Computed values

LiSrSb (P4/nmm) | DFT-LDA | atomic volume: 25.8 Å³ per atom; vs measured: LiSrSb (Pnma): volume 27.29 Å³/atom (diffraction)
NiRh2Al3 intermetallic (#164) | DFT-LDA | computed band gap: 0.00 eV
ordered Cd0.4Hg0.6S0.2Se0.2Te0.6 (#8) | SevenNet-0 (machine-learned potential) | atomic volume: 33.3 Å³ per atom
Cd2Zn5Se7 (cadmium zinc selenide) (#160) | DFT (PBEsol) | m_h* (harmonic average over directions): 0.279 m₀ | arithmetic mean of the Voigt and Reuss shear moduli: 23.13 GPa | polycrystalline Young's modulus (Hill): 61.47 GPa | elastic constant C11: 90.43 GPa | elastic constant C12: 45.43 GPa
Li3Tl2Br5 (C2/m) | DFT (PBEsol) | lowest zone-centre optic mode frequency (negative when imaginary): 29.95 cm-1 | average high-frequency dielectric constant: 4.160 | long-wavelength index of refraction (isotropic average): 2.040
FeIr5 intermetallic (#65) | DFT (PBEsol) | net magnetization: 0.00 μ_B/atom
LiAuTe2 (lithium gold telluride) (#156) | OFR2 | formation energy from the elements: -0.19 eV/atom
TiAgB (titanium silver boride) (#63), biaxially strained by +2.4% in the (100) plane | TM | DOS near E_F (about ±0.2 eV): 0.444 states/eV per atom | E_strained − E_unstrained: 10.42 meV per atom | average of the two in-plane principal stresses (tension taken as positive): 5.660 GPa
PbSiO4 (#13), cell parameters taken from SnSiO4 | M05 | computed smallest direct gap: 4.429 eV
Zr3S3Se2Te (#156), -2.4% (0001) biaxial strain, out-of-plane dimension fixed | BEEF-vdW | DOS near E_F (about ±0.2 eV): 0.235 states/eV per atom | E_strained − E_unstrained: 11.40 meV per atom | average of the two in-plane principal stresses (tension taken as positive): -3.044 GPa
A15 Nb3Rh, biaxially strained by +2% in the (111) plane | DFT (PBEsol) | DOS near E_F (about ±0.2 eV): 0.807 states/eV per atom | E_strained − E_unstrained: 11.57 meV per atom | average of the two in-plane principal stresses (tension taken as positive): 5.339 GPa
SrRh2B2N (#139) | DFT (PBEsol) | atomic volume: 12.3 Å³ per atom
MoSiC2 (#160) | DFT (PBEsol) | elastic constant C13: 121.5 GPa | elastic constant C33: 435.8 GPa | elastic constant C44: 74.11 GPa | VRH Poisson's ratio: 0.307 | polycrystalline longitudinal elastic wave velocity v_l: 8.152 km/s | v_t (polycrystal): 4.304 km/s
Y2ScN2 (yttrium scandium nitride) (#8) | r²SCAN+rVV10 | atomic volume: 16.9 Å³ per atom
V2TiWS8 (vanadium titanium tungsten sulfide) (#25) | r2SCAN meta-GGA | DOS near E_F (about ±0.4 eV): 0.346 states/eV per atom | near-E_F spin polarization: 26.54 % | largest local spin magnetic moment μ_spin: 0.875 Bohr magnetons
LaInTe2 (R3m), -2% uniaxial strain along [11-20] | r2SCAN meta-GGA | E_strained − E_unstrained: 1.562 meV per atom | σ_uniaxial (tensile > 0): -0.665 GPa